DFT results

[HSE06] geikielite (MgTiO3) (R-3): E_f = -3.1 eV per atom; vs lab value: formation enthalpy -1570 kJ/mol (298 K, Kubaschewski's thermochemical tables)